First-principles data

CdCuO2 [R3m]; PBE (remark: doubtful); spin polarisation near the Fermi level: -37.61 %
LaMn3Si2 [P6/mmm], on the lattice of LaOs3Si2; PBEsol; spin polarisation near the Fermi level: -61.47 %; largest spin moment on one atom: 2.281 μB
cubic SrVO3 [Pm-3m], (110) biaxial strain, ε∥ = -1.5%, ε⊥ = 0; LDA (remark: doubtful); spin polarisation near the Fermi level: 6.56 %; largest spin moment on one atom: 0.182 μB
RuZrCrN3 [I4mm], fixed HfZrCrN3 cell; PBE; spin polarisation near the Fermi level: 26.04 %
chromium monophosphide [Fm-3m]; PBEsol; spin polarisation near the Fermi level: 40.67 %; largest spin moment on one atom: 2.439 μB; energy relative to the Pnma structure: 478.0 meV/atom
Y2Mn2O3S3 [P-4m2]; PBEsol (remark: doubtful); spin polarisation near the Fermi level: -11.28 %
CrSn2 [P6422]; r2SCAN (remark: not the ground state; doubtful); spin polarisation near the Fermi level: -5.79 %
ScMn5Sn2C2 [I4/mmm], +0.75% biaxial strain in the (110) plane; PBE; spin polarisation near the Fermi level: -35.02 %; largest spin moment on one atom: 2.801 μB; energy relative to the unstrained cell: 0.610 meV/atom; mean in-plane stress, positive in tension: 0.979 GPa
Hf2ZrV2S10 [R3m]; PBEsol (remark: doubtful); spin polarisation near the Fermi level: 58.50 %
tetragonal molybdenum(IV) oxide; PBE; spin polarisation near the Fermi level: 42.67 %; largest spin moment on one atom: 1.648 μB
strontium nickel tungstate [P4/mcc]; LDA (remark: not the ground state); spin polarisation near the Fermi level: -30.70 %; largest spin moment on one atom: 0.886 μB [experiment: Sr2NiWO6 (I4/m): ordered moment 1.9 μB (for Ni, give or take 0.2, at 1.5 K, by neutron diffraction, on a powder)]
CoAgCu6 [P4/mmm], ε_biax = -2% in the (001) plane; PBE; spin polarisation near the Fermi level: -59.64 %; largest spin moment on one atom: 1.387 μB; energy relative to the unstrained cell: 5.440 meV/atom
NiPd [R-3m]; LDA (remark: doubtful); spin polarisation near the Fermi level: -71.46 %
Na2CrFeF6 [C2/m], ε_biax = -2% in the (001) plane; PBE; spin polarisation near the Fermi level: -15.08 %; largest spin moment on one atom: 3.259 μB; energy relative to the unstrained cell: 3.202 meV/atom; mean in-plane stress, positive in tension: -2.055 GPa
CuZnTi2O6 [R3]; PBE; spin polarisation near the Fermi level: -99.93 %
W3CrN4 [P3m1], fixed W3MoN4 cell; PBE; spin polarisation near the Fermi level: 1.80 %
Mn3Ga [Pm-3n]; PBEsol (remark: not the ground state); spin polarisation near the Fermi level: 30.64 %; largest spin moment on one atom: 0.352 μB [experiment: Mn3Ga (I4/mmm): ordered moment 2 μB (powder, for Mn, neutron diffraction)]
BaCaMn2Bi4 [P4mm]; PBEsol (remark: not the ground state); spin polarisation near the Fermi level: -15.27 %; largest spin moment on one atom: 3.638 μB
Ti4Co7Al6 [Im-3m]; AM05 (remark: doubtful); spin polarisation near the Fermi level: -20.76 %
Sc2MoN2O2 [P-6m2], on the lattice of Y2MoN2O2; RPBE (remark: doubtful); spin polarisation near the Fermi level: -40.72 %; largest spin moment on one atom: 0.455 μB
LaCeH6 [R-3m]; PBE; spin polarisation near the Fermi level: 99.14 %; largest spin moment on one atom: 0.941 μB
W4VN5 [I4/m], pressure: 3 GPa; PBEsol; spin polarisation near the Fermi level: 54.36 %
hexagonal Laves phase HfFe2; PBE; spin polarisation near the Fermi level: -8.34 %; largest spin moment on one atom: 1.806 μB
Fe2Co3Ag3 [P4mm]; PBE (remark: doubtful); spin polarisation near the Fermi level: -52.03 %